Computed values

* Lu6Zn4CdSi (space group Cmmm, No. 65), using the Sc6Zn4CdSi cell parameters: HSE DOS within ~0.4 eV of EF 0.450 states/eV per atom
* CsPo (space group Pbam, No. 55): TASK mh* (harmonic average over directions) 0.752 m_e
* LaAgTiO4 (space group P4/nmm, No. 129), at a pressure of 9 GPa: HSE lattice constant a 3.661 Å, length of lattice vector c 13.10 Å, mass per unit volume 6.784 g/cm^3, average nearest-neighbor distance 2.038 Å, shortest La–X distance (X in the first shell) 2.351 Å, longest La–X distance (X = first-shell neighbor) 2.635 Å; vs experiment: LaAgTiO4 (P4/nmm) at ambient pressure: a = 3.747, c = 13.275 Å (diffraction)
* LiAgB2S4 (space group I-4): GGA-PBEsol me* 0.46 m_e
* HfH2S2 (space group C2/m, No. 12): r2SCAN+D3(BJ) (remark: doubtful) mh* (harmonic average over directions) 0.404 m_e
* Ta2In (space group I4/mmm, No. 139): HSE c13 100.0 GPa, c33 219.0 GPa, c44 119.3 GPa, Poisson's ratio (Voigt–Reuss–Hill average) 0.267
* AgNi3Cu3Al (space group R3m, No. 160): MACE-MPA-0 (machine-learned potential) (remark: without LO-TO splitting) highest phonon wavenumber at q = 0 (without LO–TO splitting) 323 1/cm
* Al2Se5 (space group C2/m, No. 12), at a pressure of 4.5 GPa: HSE06+D3 calculated Eg 1.97 eV
* Ta2Co3NiSi4 (space group P-4m2): vdW-DF-cx (remark: doubtful) DOS within ~0.2 eV of EF 0.535 states/eV per atom
* Zr3Pd4Sb2As2 (space group I-42m, No. 121): HSE calculated minimum vertical band gap 1.343 eV
* Mn2Co21B6 (space group Fm-3m, No. 225), (001) biaxial strain, ε = -1.5%: r²SCAN (remark: doubtful) cell volume per atom 9.6 A^3/atom
* K2Li4SbAs (space group Pmm2, No. 25): r²SCAN strong-absorption onset (α = 10 μm⁻¹) 2.515 eV, reflectance R at λ = 589 nm 24.42 %, refractive index n (λ = 589 nm) 2.948, refractive index n (λ = 193 nm) 0.918, extinction coefficient k at 193 nm 1.514